Calculated properties

formula & space group & system & method & volume per atom [A^3/atom] & measured \\
\hline
D022 tantalum trialuminide & - & (100) in-plane biaxial strain of -1.5% & EAM (force field) & 17.0 & unstrained TaAl3 (I4/mmm): volume = 15.75 Å³/atom (293 K, diffraction) \\
ordered AlP0.6Sb0.4 & R3m & - & LDA & 23.1 & - \\